Crystal  Symmetry  System  measured  Method  Remark  Result
Cs4RuO4  C2/m  -  -  r2SCAN  -  mean electron effective mass 3.79 electron masses
VNi5P  P4/mmm  -  -  LDA  -  density of states within about 0.4 eV of the Fermi level 1.017 states/eV per atom; spin polarisation near the Fermi level 15.25 %; largest spin moment on one atom 0.461 μB
PtCu2Al  F-43m  (110)-oriented surface, film thickness 4.2 Å  -  r2SCAN  -  mean distance to the nearest neighbour 2.520 Å; distance between the film's outermost nuclei 2.462 Å; shortest distance between two atoms 2.505 Å
AuAg2  P-62m  -  -  revTPSS  -  density of states within about 0.4 eV of the Fermi level 0.276 states/eV per atom
CaMn4Ge6  I-42m  (001) surface, 4.4 Å film  -  HSEsol  -  density of states within about 0.2 eV of the Fermi level 0.311 states/eV per atom; spin polarisation near the Fermi level -24.75 %; largest spin moment on one atom 3.730 μB
BaGa2Si2  Cmcm  -  -  r2SCAN+SOC  -  formation energy -0.38 eV per atom
Fe5Co4Ni  P4/m  V_Fe⁰ center (next to 8 Co), supercell of 30 atoms  -  PBEsol+DMFT  -  largest lasting moment of a d shell in the paramagnet 2.343 μB; largest instantaneous moment of a d shell 2.631 μB
LuScC3N6  R3  -  -  PBEsol  -  mean electronic relative permittivity 4.349; long-wavelength refractive index (mean over directions) 2.085; birefringence (extraordinary less ordinary index) 0.738
Tl6SBr4  P4/mnc  V_Br⁰ center, supercell of 44 atoms  -  HSE06  -  calculated widest gap near the Fermi level 1.845 eV; calculated gap between filled and empty levels 0.000 eV
AuBi2Te  R-3m  V_Te⁰ center, supercell of 28 atoms  -  r2SCAN  -  density of states within about 0.4 eV of the Fermi level 0.384 states/eV per atom
Ba6Au2Al  Fmmm  -  -  PBEsol  -  bulk modulus 18 GPa
silver metaborate  C2/c  (001)-oriented surface, film thickness 3.8 Å  -  PBEsol  -  ionization potential 6.32 eV
Sc6Zn5Si  Cmmm  neutral Sc vacancy (8-fold site), 36-atom cell  -  r2SCAN+rVV10  -  density of states within about 0.4 eV of the Fermi level 0.674 states/eV per atom
Sn5Ge7  P3  -  -  HSE06  -  density of states within about 0.4 eV of the Fermi level 0.043 states/eV per atom
KGeNO  Pca2_1  -  -  r2SCAN+rVV10  -  volume 15.0 Å³ per atom
WSTe  Pmma  isolated sheet, 2-layer stack  -  r2SCAN+D3(BJ)  -  ionization potential 4.99 eV
ZrTi2GeO8  Cm  Ti_i⁰ center, 36-atom supercell, elemental reference states  -  WC  doubtful: it includes the strain energy of another functional's geometry  formation energy 0.29 eV
fluorite-type vanadium dihydride  -  Mo_V center, 1 out of 16  -  TM  doubtful: it includes the strain energy of another functional's geometry  substitution energy 0.87 eV
β-W-type Nb3In  -  W_Nb center, 1 out of 24  -  r2SCAN  -  lattice constant a 5.297 Å; mean distance from the doped site to its 14 nearest neighbours 3.054 Å; change in volume per atom -0.537 %
InGaF6  R-3  (11-20) surface, 12.9 Å film  -  PBEsol  -  electron affinity 6.59 eV
Ni2Cu7  P-62m  Pd_Cu center (13-fold site), dopant: Pd, 7.14%  -  r2SCAN  -  density of states within about 0.4 eV of the Fermi level 0.645 states/eV per atom
Rb2TeBr4I2  I4/m  Te_I⁰ center, supercell of 36 atoms  -  LDA  -  net spin moment of the cell 1 μB; largest spin moment on one atom 0.841 μB
Zr2MnRh  P4/mmm  (110) surface, 9.0 Å film  -  HSE06  -  spin polarisation near the Fermi level -4.75 %; largest spin moment on one atom 3.776 μB
delafossite copper(I) gallium oxide  R-3m  Zr_Cu center, dopant: Zr, 14.3%  -  r2SCAN  -  lattice constant a 2.974 Å; lattice constant c 17.57 Å; mean distance from the doped site to its 2 nearest neighbours 2.049 Å; change in volume per atom 3.081 %
Sn2GeSSe5  Cm  -  -  r2SCAN+rVV10  doubtful  hole mass (harmonic mean over directions) 0.430 m_e
indium(I) tetraiodoindate(III)  Pnna  (001)-oriented surface, film thickness 16.6 Å  -  AM05  doubtful: it includes the strain energy of another functional's geometry  surface energy 0.01 J/m²
hexagonal zirconium(II) oxide  P-62m  Ga_Zr center (6-fold site), 1 out of 18  -  PBEsol  -  substitution energy 3.44 eV
nickel tungsten oxide  P2_1/c  -  NiWO4 (P2/c): volume = 10.65 Å³/atom (diffraction)  r2SCAN  -  volume 10.8 Å³ per atom
MAX-phase V2GaC  -  Si_Ga center, 1 out of 8  -  r2SCAN  -  substitution energy 0.02 eV
HfTa2Nb3N6  P-6m2  Ti substituting for Ta, 1 in 8  -  PBEsol+DMFT  -  largest lasting moment of a d shell in the paramagnet 0.076 μB; largest instantaneous moment of a d shell 1.569 μB
K3RbCd2Cl4Br4  Amm2  -  -  HSE06  doubtful: the cell and its end members may not have kept one structure  energy of mixing from Rb2CdCl2Br2 and K2CdCl2Br2 in the I4/mmm structure 0.776 meV/atom
Ba5SrO6  C2/m  -  -  r2SCAN+D3(BJ)-ATM  -  volume 20.4 Å³ per atom